- CsCl-type ZrRu: r2SCAN+rVV10 formation energy -0.71 eV atom⁻¹ [experimental value: formation enthalpy = -137 kJ/mol (calorimetry)]
- YBi3(AsO4)4 (P1): r²SCAN formation energy -1.71 eV atom⁻¹
- rubidium aluminium sulfate (RbAl(SO₄)₂) (#164): r²SCAN formation energy -2.03 eV atom⁻¹
- RbLiSc₂O₄ (#160): r²SCAN formation energy -3.04 eV atom⁻¹
- potassium lanthanum sulfide (KLaS₂) (#166): r²SCAN formation energy -2.20 eV atom⁻¹
- Sr₂BiTaO₆ (#146): r²SCAN formation energy -2.75 eV atom⁻¹
- B3 calcium sulphide: r²SCAN formation energy -2.14 eV atom⁻¹ [experimental value: CaS (cubic, Fm-3m): formation enthalpy = -482 kJ/mol]
- magnesium orthotellurate (Mg₃TeO₆) (#146): r²SCAN formation energy -2.36 eV atom⁻¹
- RhPtSb (Pnma): r²SCAN formation energy -0.31 eV atom⁻¹
- SmMgNi₄ (#216): r²SCAN formation energy -0.31 eV atom⁻¹
- InGaO₂Cl₂ (#13): r2SCAN+rVV10 formation energy -1.75 eV atom⁻¹
- BaMg2P2 (P-3m1): r2SCAN+rVV10 formation energy -1.13 eV atom⁻¹
- thorium (Th) (#225): PBE formation energy 0.00 eV atom⁻¹
- LiVSe₂ (#194): r2SCAN+rVV10 formation energy -1.12 eV atom⁻¹
- KLi3O2 (P-3m1): r2SCAN+rVV10 formation energy -1.72 eV atom⁻¹
- Ra₃Pd₈ (#160): r²SCAN formation energy -0.38 eV atom⁻¹
- La₂Ni₅C₃ (#127): r²SCAN formation energy -0.32 eV atom⁻¹
- Li₃Ca₃Cu₂P₂ (#160): r²SCAN formation energy -0.69 eV atom⁻¹
- BaPb(BO₃)₂ (#148): HSE06+D3 formation energy -2.25 eV atom⁻¹
- DyCo₂NiB₂ (#65): r²SCAN formation energy -0.46 eV atom⁻¹
- CsCu₄Se₃ (#123): r²SCAN formation energy -0.46 eV atom⁻¹
- RbTa₂AsS₂ (#166), no spin: r2SCAN+rVV10 formation energy -0.93 eV atom⁻¹
- Ti₃Hg₄C₂ (#166): r²SCAN formation energy -0.53 eV atom⁻¹
- demicheleite-(Cl) (bismuth sulfide chloride) (#62): r2SCAN+rVV10 formation energy -0.82 eV atom⁻¹ [experimental value: formation enthalpy = -208 kJ/mol (give or take 0.023, at 298 K, from decomposition pressures)]
- CaThF₆ (#187): r²SCAN formation energy -4.29 eV atom⁻¹
- CePH (#194): r2SCAN+rVV10 formation energy -1.13 eV atom⁻¹
- zirconium digermanide (ZrGe₂) (#63): BEEF-vdW formation energy -0.55 eV atom⁻¹
- HfPt₃ (#166): r²SCAN formation energy -1.14 eV atom⁻¹ [experimental value: HfPt3 (P63/mmc): formation enthalpy = -513 kJ/mol (298 K)]
- suredaite (PbSnS₃): r2SCAN+rVV10 formation energy -0.60 eV atom⁻¹
- Cu3Au-type Pt₃Sn: r²SCAN formation energy -0.39 eV atom⁻¹ [experimental value: formation enthalpy = -200.8 kJ/mol, or -0.5204 eV/atom (298 K, direct calorimetry)]
- B₂CN₂ (#160): r²SCAN formation energy -0.95 eV atom⁻¹
- BaPd(BO3)2 (R-3): r2SCAN+rVV10 formation energy -2.18 eV atom⁻¹